First-principles data

According to DFT (PBEsol), PdNi3Ge4 (Pm) (-2.4% biaxial strain in the (010) plane) has a density of states within about 0.2 eV of the Fermi level of 0.288 states/eV per atom, an energy relative to the unstrained cell of 7.731 meV/atom and a mean in-plane stress, positive in tension of -3.497 GPa. According to DFT (r2SCAN), TaSi₅C₆ (P3m1) ((11-20) plane strained biaxially by -2.4%) has a volume of 10.6 Å³ per atom. According to GFN1-xTB (tight binding), ordered WSe₁.₇₅Te₀.₂₅ (P3m1) ((0001) plane strained biaxially by +1.5%) has a mean electron mass of 0.67 electron masses. According to rVV10, WMoS₃Se (Pm) has a calculated band gap of 0.80 eV. At the DFT (PBEsol) level, hcp Ta (P63/mmc) shows a volume of 18.2 Å³ per atom. When Ta (P-421m) is measured, the volume is 18.41 Å³/atom (diffraction). At the MACE-MPA-0 (machine-learned potential) level, In₂Au₂SSe₃ (C2) (remark: doubtful: it relaxed to a cell whose proportions differ from the given one's by over 8%) shows an energy of formation of -0.34 eV per atom. At the revPBE level, TiZr2Ge (R-3m) (remark: not the ground state; doubtful: it includes the strain energy of another functional's geometry) shows an energy of formation of -0.19 eV per atom. At the DFT (r2SCAN) level, SnBaS₂ (P2₁/c) ([010] axis strained by +2%, remaining dimensions unchanged) shows a lowest optical phonon at the zone centre (negative if imaginary) of 22.67 cm⁻¹, a mean electronic relative permittivity of 6.155 and a long-wavelength refractive index (mean over directions) of 2.481. According to DFT (r2SCAN), Ta₂Nb (P-3m1) has a calculated band gap of 0.00 eV. According to PET-OMat-S (machine-learned potential), HgAgO (P4/mmm) (pressure: 2.5 GPa) has a volume of 18.0 Å³ per atom. At the r2SCAN+D3(BJ)-ATM level, ScAlO₃ (scandium orthoaluminate) (R3c) (remark: without LO-TO splitting) shows a top optical phonon of 727 cm⁻¹. According to DFT (PBE), InLiCs₂Cl₆ (P4/mmm) has a volume of 30.6 Å³ per atom. As measured, InLiCs2Cl6 (R-3m) has a volume of 28.02 Å³/atom (diffraction). At the DFT (r2SCAN) level, Ti₂PbSrO₆ (P4/mmm) ((001) plane strained biaxially by +1%) shows a strain normal to the (001) plane of -0.690 %. According to DFT (PBE), Pb6S3SeTe2 (C2/m) (+1% biaxial strain in the (100) plane) has an energy relative to the unstrained cell of 1.634 meV/atom and a mean in-plane stress, positive in tension of 0.854 GPa. At the rev-vdW-DF2 level, PtTaTe₄ (P2/m) shows a density of states within about 0.2 eV of the Fermi level of 0.600 states/eV per atom. According to DFT (PBE), Na₆GeO (P-6m2) has a volume of 23.2 Å³ per atom. According to PET-OMat-S (machine-learned potential), alpha-quartz silicon(IV) oxide ((0001) plane strained biaxially by -0.5%) has an energy relative to the unstrained cell of 0.193 meV/atom and a mean in-plane stress, positive in tension of -0.474 GPa. According to DFT (PBE), HgTe (P63/mmc) has an energy of formation of -0.02 eV per atom. When HgTe (F-43m) is measured, the formation enthalpy is -33.89 kJ/mol. At the PBE+D3(BJ) level, GaIn₃TeSe₃ (Pm) ((001) plane strained biaxially by -2.25%) shows a mean electron mass of 0.09 electron masses. According to MACE-MPA-0 (machine-learned potential), CuRh (Pmma) (-2.4% axial strain in the [010] direction) has a volume of 13.1 Å³ per atom. According to DFT (PBEsol), face-centered cubic elemental magnesium has a bulk modulus of 37 GPa. Experiment gives Mg (hcp, P63/mmc) a bulk modulus of 34.1 GPa. At the WC level, alpha-moly disilicide shows a bulk modulus of 211 GPa. Measurements on it find a bulk modulus of 210 GPa. According to AM05, hexagonal indium mononitride (-1.5% axial strain in the [0001] direction) has an energy relative to the unstrained cell of 1.933 meV/atom and a uniaxial stress, positive in tension of -2.524 GPa. According to DFT (PBE), InAuO₂ (P4mm) has a density of states within about 0.2 eV of the Fermi level of 0.474 states/eV per atom and a mean Fermi velocity of 5.135 10⁵ m/s. According to DFT (PBE), V6PtSi (Pm-3) has an energy of formation of -0.44 eV per atom. At the DFT (PBE) level, NiTiHf₂Si₄ (Pm) shows a lattice constant a of 5.095 Å, a lattice constant b of 3.789 Å, a lattice constant c of 6.493 Å, a density of 7.752 g/cm³, a mean distance to the nearest neighbour of 2.477 Å and a β of the conventional cell of 100.3 °. At the DFT (r2SCAN) level, ordered Sn₀.₀₆₂₅Ge₀.₉₃₇₅ (P3m1) shows a volume of 23.6 Å³ per atom. According to DFT (PBE), ZnPbSeTe (R3m) has a lowest optical phonon at the zone centre (negative if imaginary) of 19.78 cm⁻¹. At the DFT (PBEsol) level, TiSiC₂ (R3m) ((0001) plane strained biaxially by +2%) shows a static permittivity of 19.9. At the DFT (r2SCAN) level, Ga3BP4 (R3m) shows a calculated band gap of 0.98 eV. At the DFT (PBE) level, nantokite (copper monochloride) (+3% axial strain in the [110] direction) shows a lowest optical phonon at the zone centre (negative if imaginary) of 121.1 cm⁻¹. At the DFT (PBE) level, LaYO3 (P-3m1) shows a hole mass (harmonic mean over directions) of 8.163 m_e.